DFT results

FeNi3 (Pmmn, No. 59) ((001)-plane biaxial strain: +3%) was studied in r²SCAN, where its density of states within about 0.2 eV of the Fermi level equals 0.768 states/eV per atom, its spin polarisation near the Fermi level equals -63.33 % and its largest spin moment on one atom equals 3.157 μB. In experiments on unstrained FeNi3 (Pm-3m), the ordered moment is 2.97 μB (for Fe, neutron diffraction).
Within GGA-PBEsol, In2O3 (C2/m, No. 12) ((100)-plane biaxial strain: -2%) is found to have an energy relative to the unstrained cell of 8.777 meV/atom and a mean in-plane stress, positive in tension of -5.216 GPa.